1. trigonal zinc sulphide in P3m1, point defect Bi_S, substitution level 1/18: PBE (remark: doubtful: the moment doesn't fit the electron count, so bands are partly filled on this k-mesh) computed widest DOS gap near the Fermi level EF 0.918 eV, computed E_gap (HOMO-LUMO) 0.000 eV [expt.: undoped ZnS (zincblende, F-43m): band gap 3.7 eV (300 K)]
2. orthorhombic tin dioxide in Pbca, (010) surface plane, t_film = 9.7 Å: r2SCAN VBM depth below vacuum 8.51 eV [expt.: SnO2 (P42/mnm): ionisation energy 7.9 eV (valence band maximum relative to vacuum)]
3. tetragonal barium strontium tantalum oxide (BaSrTa2O6) in P4/mmm: PBEsol density of states within about 0.4 eV of the Fermi energy 0.233 states/eV per atom
4. WMoSi4 in C2/m, (100) surface, 4.1 Å film: r2SCAN computed energy gap 0.00 eV
5. monoclinic SnGeSi in C2/m, (001) surface plane, film thickness: 16.0 Å, termination: H: PET-OMat-S (machine-learned potential) surface energy γ relative to the bulk crystal and gas-phase H2 0.483 J m-2
6. hexagonal silicon carbide in P-6m2, two-dimensional structure, 2 ML: r2SCAN+rVV10 cleavage energy Ecl 0.44 J m-2
7. cubic ordered In0.25Ga0.75Sb in P-43m, point defect Cd_In, substitution level 1/4: r2SCAN lattice parameter a 6.235 Å, average distance from the impurity site to the 4 nearest atoms 2.754 Å, volume change per atom -0.383 %
8. orthorhombic Sn2SiGe3 in Imm2, (100) surface plane, film thickness: 4.2 Å, termination: H: PBEsol VBM depth below vacuum 4.78 eV
9. monoclinic Ce2Cu3Zn intermetallic in Cm: PBEsol lattice parameter a 9.786 Å, unit-cell parameter b 4.413 Å, c lattice constant 6.301 Å, mass density 8.379 g/cm^3, average nearest-neighbor distance 2.642 Å, angle β between the conventional lattice vectors a and c 128.6 deg
10. trigonal Cu6Br5Cl in P31m: PET-OMAD-S (machine-learned potential) atomic volume 21.2 Å^3/atom
11. hexagonal molybdenum vanadium sulfide (MoVS4) in P-6m2, point defect Fe_V, substitution level 1/4: PBE+D3(BJ) lattice parameter a 3.122 Å, c lattice constant 11.82 Å, average distance from the impurity site to the 6 nearest atoms 2.282 Å, volume change per atom -1.310 %
12. tetragonal ordered Fe2Sb0.5As0.5 in P4mm, point defect As_i^{×}, cell size N_atoms = 24: PBEsol density of states within about 0.4 eV of the Fermi energy 0.943 states/eV per atom, degree of spin polarisation around EF -21.26 %, total magnetization of the cell 23.58 Bohr magnetons, max. atomic spin moment ms 2.489 Bohr magnetons
13. Zn2SSe in R3m, (11-20) surface, 5.8 Å film: PBE (remark: doubtful: it includes the strain energy of another functional's geometry) surface energy 0.36 J m-2
14. cubic TiMo intermetallic in Pm-3m: optB88-vdW density of states within about 0.4 eV of the Fermi energy 1.490 states/eV per atom
15. IrPdGe in P4/nmm, (100) surface, 7.7 Å film: PBEsol work function Φ 4.95 eV
16. MnAl2O4 in I41/amd, Zn substituting for Al, 1 in 8: PBE lattice parameter a 5.876 Å, c lattice constant 8.224 Å, average distance from the impurity site to the 6 nearest atoms 2.118 Å, volume change per atom 0.734 %
17. Sr2RuSnO6 in I4/m: SevenNet-0 (machine-learned potential) (remark: not the ground state) E_f -1.98 eV/atom
18. NbSnS2Se2 in P2/m, N substituting for S, 1 in 8: PBE+D3(BJ) density of states within about 0.4 eV of the Fermi energy 0.299 states/eV per atom
19. tantalum niobium molybdenum sulfide (TaNbMo2S8), two-dimensional structure: PBE E_f -0.97 eV/atom
20. MnP-type palladium monosilicide in Pnma, (010) surface plane, t_film = 5.2 Å: PBEsol density of states within about 0.2 eV of the Fermi energy 0.398 states/eV per atom
21. Y3LuO6 in R3: MACE-MPA-0+D3(BJ) (machine-learned potential) polycrystalline transverse sound velocity 3.218 km s⁻¹, Debye temperature (elastic) 441.0 K
22. tetragonal ordered Na0.5Li0.5H in P4/mmm: r2SCAN+D3(BJ)-ATM static dielectric constant κ 69.9
23. wurtzite aluminum phosphide, (11-20) surface plane, t_film = 7.7 Å: PBE0@PBE computed energy gap 3.26 eV [expt.: bulk AlP (F-43m): band gap 2.5 eV]
24. monoclinic hafnium vanadium selenide (HfVSe4) in C2/m, two-dimensional structure, layer number N = 1: HSE06 (remark: doubtful: this k-mesh is coarse for a metal) work function Φ 6.00 eV